First-principles data

According to DFT-HSE06, BaTiN2 (space group P4/nmm, no. 129) (at the lattice parameters of BaHfN2) has a calculated energy gap of 1.79 eV.
According to evGW0@PBEsol, Ag4ICl3 (space group Pm-3m) has a calculated energy gap of 1.87 eV.
At the DFT-PBEsol level, PbSi2CGe2 (space group P3m1) shows a calculated energy gap of 0.00 eV.
According to DFT-r2SCAN, Ti2Mo2S5Se3 (space group P3m1, no. 156) (applied [11-20]–[1-100] shear of +2.25%) has a calculated energy gap of 0.00 eV.
According to TASK, Na2TaBiO6 (space group R3) (-1.6% biaxial strain in the (0001) plane) has a calculated energy gap of 2.11 eV.
At the GW (G0W0@HSE06) level, Sc3InN4 (space group Pm-3m, no. 221) shows a calculated energy gap of 1.26 eV.
According to vdW-DF2, CdPbSe2 (space group P4/mmm, no. 123) has a calculated energy gap of 0.00 eV.
According to DFT-HSE06, CuAl5 (space group Pmmm, no. 47) has a calculated energy gap of 0.00 eV.
According to SCAN, TiBiS2 (space group P-6m2, no. 187) (applied [11-20]–[0001] shear of +1.8%) has a calculated energy gap of 0.00 eV.
At the DD-r2SCANH level, BaSr2CaO4 (space group Cmmm) shows a calculated energy gap of 5.40 eV.
In the lab, unstrained Ca2V2O7 (P-1) shows a band gap of 2.67 eV (powder, UV-visible absorption edge). At the HSEsol level, calcium pyrovanadate (space group P-1, no. 2) (-1% (001) biaxial strain) shows a calculated energy gap of 4.56 eV.
In the lab, PdTe (P63/mmc) shows a band gap of 0 eV (a metal, no gap). At the mTASK level, PdTe (space group P42/mmc) shows a calculated energy gap of 0.00 eV.
According to DFT-r2SCAN, TaZr2 (space group Cmmm, no. 65) (at the lattice parameters of TaNb2) has a calculated energy gap of 0.00 eV.
At the DFT-HSE06 level, Hg2STe (space group P3m1, no. 156) shows a calculated energy gap of 0.00 eV.
According to HISS, IrNiCu (space group I4mm, no. 107) has a calculated energy gap of 0.00 eV.
At the DFT-r2SCAN level, InBiO2 (space group P63/mmc) (-2.4% biaxial strain in the (11-20) plane) shows a calculated energy gap of 0.00 eV.